Simulation summary

As measured, W (Im-3m) has a volume of 15.85 Å³/atom (298 K, diffraction). Within DFT (PBE), W (Im-3m) is found to have a V/N of 16.1 A^3/atom.
InAl$_{3}$P$_{2}$As$_{2}$ (R3m, No. 160) (at 2 GPa) was studied in PBE+D3, where its V/N equals 22.9 A^3/atom.
Within r2SCAN+rVV10, W$_{2}$Mo$_{2}$Se$_{3}$Te$_{5}$ (Pm, No. 6) (+1% uniaxial strain along [010]) is found to have a V/N of 24.4 A^3/atom.
As measured, RbI (Fm-3m) has a volume of 49.21 Å³/atom (diffraction). rocksalt rubidium iodide was studied in DFT (PBEsol), where its V/N equals 48.6 A^3/atom.
Within DFT (PBE), the lanthanum bismuth aluminum oxide LaBiAl$_{2}$O$_{6}$ (R32, No. 155) (at 8 GPa) is found to have a V/N of 10.7 A^3/atom.
In experiments on AlCu (C2/m), the volume is 14.03 Å³/atom (diffraction). Within EAM (force field), intermetallic AlCu (Fd$\bar{3}$m, No. 227) is found to have a V/N of 14.4 A^3/atom.
Measurements on SiC (P63mc) find a volume of 10.36 Å³/atom (6-layer polytype, diffraction). 6H-silicon carbide (started as P63mc) was studied in Tersoff (force field), where its V/N equals 10.1 A^3/atom.
When ZnS (P63mc) is measured, the volume is 19.81 Å³/atom (diffraction). Within PW91, 2H-zinc sulphide is found to have a V/N of 20.1 A^3/atom.
the zirconium iron bismuth telluride Zr$_{2}$FeBiTe$_{2}$ (P$\bar{4}$m2, No. 115) (-1.5% biaxial strain in the (001) plane) was studied in DFT (PBEsol), where its V/N equals 21.8 A^3/atom.
Within DFT (PBE), Co3Ni5B4 (Amm2) (at 6 GPa) is found to have a V/N of 8.5 A^3/atom.
the indium aluminum phosphide In$_{5}$AlP$_{6}$ (Pm, No. 6) was studied in DFT (PBE), where its V/N equals 25.4 A^3/atom.
Within DFT (PBEsol), In$_{4}$AlP$_{2}$Sb$_{3}$ (Imm2, No. 44) (-1% biaxial strain in the (001) plane) is found to have a V/N of 29.3 A^3/atom.